Calculated properties

rock-salt KI, at 2 GPa; GW (G0W0@PBE); theoretical band gap E$_g$: 6.29 eV [experiment: KI (Fm-3m) at ambient pressure: band gap = 6.3 eV (direct)]
zircon-type LuPO$_4$ (I4$_1$/amd, #141); PBEsol; C44: 81.58 GPa; VRH Poisson's ratio: 0.301; polycrystalline longitudinal elastic wave velocity v$_l$: 6.234 km/s; S-wave velocity of the polycrystalline material: 3.325 km/s; elastic Debye temperature θ$_D$: 490.7 K [experiment: C44 = 84.6 GPa (Brillouin scattering), Poisson's ratio = 0.31 (Hill average of elastic constants measured by Brillouin scattering), longitudinal speed of sound = 6.4 km/s (as a Hill average, from the elastic constants), transverse speed of sound = 3.35 km/s (as a Hill average, from the elastic constants), Debye temperature = 495.1 K (single crystal, from elastic constants)]
trigonal SrMg$_2$N$_2$ (P$\bar{3}$m1, #164), (0001) in-plane biaxial strain of +1.6%; PBEsol; mean atomic volume: 14.6 Å³ per atom
gamma-CuBr (F-43m), at 2 GPa; GW (G0W0@PBE); theoretical band gap E$_g$: 1.38 eV [experiment: CuBr (F-43m) at ambient pressure: band gap = 3.0 eV (approximate)]
hexagonal LiIS$_3$ (P6$_3$, #173); PBEsol; bulk modulus B$_0$: 8 GPa
D022 TiAl$_3$; PBEsol; N(E) within ~0.2 eV of E$_F$: 0.432 states/eV per atom; Fermi-surface average of v$_F$: 4.682 10⁵ m/s; Drude plasma energy ħω_p averaged over directions: 4.234 eV; ab-plane unscreened plasma frequency: 4.365 eV; c-axis Drude plasma frequency: 3.960 eV; bulk resistivity × MFP, directional mean: 14.45 10⁻¹⁶ Ω m²
rhombohedral NaNCSe (R3m, #160); PET-OMAD-S (machine-learned potential); mean atomic volume: 21.7 Å³ per atom
tetragonal BaO$_2$, at 10 GPa; PET-OMat-S+D3(BJ) (machine-learned potential); mean atomic volume: 15.2 Å³ per atom [experiment: BaO2 (I4/mmm) at ambient pressure: volume = 16.52 Å³/atom (diffraction)]
α-GeTe (R3m); LDA; theoretical band gap E$_g$: 0.34 eV [experiment: optical gap = 0.5 eV]
α-Sn (Fd-3m), at 2 GPa; GFN1-xTB (tight binding); mean atomic volume: 33.3 Å³ per atom [experiment: Sn (Fd-3m) at ambient pressure: volume = 34.19 Å³/atom (diffraction)]
cubic K (Im$\bar{3}$m, #229), at 4 GPa; PBE; C44: 5.58 GPa; VRH Poisson's ratio: 0.418 [experiment: K (Im-3m) at ambient pressure: C44 = 1.88 GPa (single crystal, 298 K, adiabatic); K (bcc, Im-3m) at ambient pressure: Poisson's ratio = 0.35]
tetragonal LiMg (P4/mmm, #123), superlattice period 1 + 1; PBEsol; room-temperature resistivity: 6.7 μΩ·cm
orthorhombic K$_2$Mg$_2$SbP (Imma, #74); PBEsol; electron band mass: 0.17 m_0
tetragonal B$_3$P$_2$Sb (I$\bar{4}$m2, #119); PBEsol (remark: without LO-TO splitting); highest phonon wavenumber at q = 0 (without LO–TO splitting): 745 cm⁻¹
rhombohedral NaTaN$_2$ (R$\bar{3}$m, #166); LDA; mean atomic volume: 11.5 Å³ per atom
monoclinic B$_4$P$_3$N (Cm, #8); r2SCAN+rVV10; theoretical band gap E$_g$: 0.48 eV
body-centered cubic W, (001) in-plane biaxial strain of -2%; GFN1-xTB (tight binding); mean atomic volume: 16.8 Å³ per atom [experiment: unstrained W (Im-3m): volume = 15.85 Å³/atom (298 K, diffraction)]
Mo3Au (Fm-3m); PBEsol; density ρ: 12.74 g cm⁻³; nearest-neighbor distance averaged over all atoms: 2.738 Å; unit cell dimension a: 6.323 Å; average nearest-neighbor distance around Mo (CN = 8): 2.738 Å; average nearest-neighbor distance around Au (CN = 8): 2.738 Å
tetragonal ordered Ga$_{0.25}$Al$_{0.75}$N (I$\bar{4}$2m, #121), (100)-plane biaxial strain: -4.5%, cell clamped out of plane; HSE06@PBE; theoretical band gap E$_g$: 4.60 eV [experiment: Ga0.25Al0.75N (alloy, P63mc): band gap = 5.2 eV (film, doped, 295 K, photoluminescence)]
tetragonal CuPt (P4/mmm, #123); PBEsol; bulk modulus B$_0$: 226 GPa
rock-salt RbF (Fm-3m); PBE; mean atomic volume: 24.1 Å³ per atom [experiment: volume = 22.43 Å³/atom (diffraction)]
antifluorite Li2Se (Fm-3m), at 8 GPa; GW (G0W0@PBEsol); theoretical band gap E$_g$: 4.17 eV
tetragonal Cu$_2$PdH$_2$ (I4/mmm, #139); PBE; E$_f$: 0.04 eV atom⁻¹
tetragonal CaNi$_2$P$_2$ (I4/mmm, #139); PBEsol; mean atomic volume: 13.8 Å³ per atom
cubic AuSn$_2$ (Fm$\bar{3}$m, #225); PW91; E$_f$: -0.11 eV atom⁻¹ [experiment: AuSn2 (ε, orthorhombic, Pbca): formation enthalpy = -42.5 kJ/mol]
Ti2MoRu (P4/mmm); PBEsol; min. optical phonon freq. at Γ (imag. as negative): 146.4 cm⁻¹; phonon contribution to the basal-plane electrical resistivity at 300 K: 9.231 μΩ·cm; 300 K lattice-scattering resistivity along c: 10.73 μΩ·cm; electron-phonon coupling constant λ: 0.411; mean free path of electrons at 300 K: 7.872 nm
tetragonal TiCuAl$_2$ (P4/mmm, #123); PBEsol; room-temperature resistivity: 18.9 μΩ·cm
trigonal ordered AlP$_{0.5}$Sb$_{0.5}$ (P3m1, #156), at 2 GPa; PBEsol (remark: doubtful); average lattice thermal conductivity at 300 K: 20.12 W/(m·K); phonon thermal conductivity perpendicular to the c-axis at 300 K: 23.42 W/(m·K); c-axis lattice thermal conductivity at 300 K: 13.51 W/(m·K); average lattice thermal conductivity of the isotopically pure crystal at 300 K: 20.27 W/(m·K)
tetragonal TiTaNb$_2$C$_4$ (P4/mmm, #123); PBE; N(E) within ~0.2 eV of E$_F$: 0.319 states/eV per atom
cubic CoCuAl$_2$ (Fm$\bar{3}$m, #225); PBEsol; unit cell dimension a: 5.774 Å; density ρ: 6.088 g cm⁻³; nearest-neighbor distance averaged over all atoms: 2.500 Å
rhombohedral KNbO$_3$, +1% [0001] uniaxial strain; PBEsol (remark: without LO-TO splitting); highest phonon wavenumber at q = 0 (without LO–TO splitting): 576 cm⁻¹ [experiment: unstrained KNbO3 (R3m): highest zone-centre phonon = 600 cm⁻¹ (A1(TO) frequency)]
zinc-blende BP (F-43m), +1.5% uniaxial strain along [111]; MACE-MPA-0 (machine-learned potential); ΔE vs. the undeformed cell: 2.641 meV/atom; tension-positive uniaxial stress: 4.801 GPa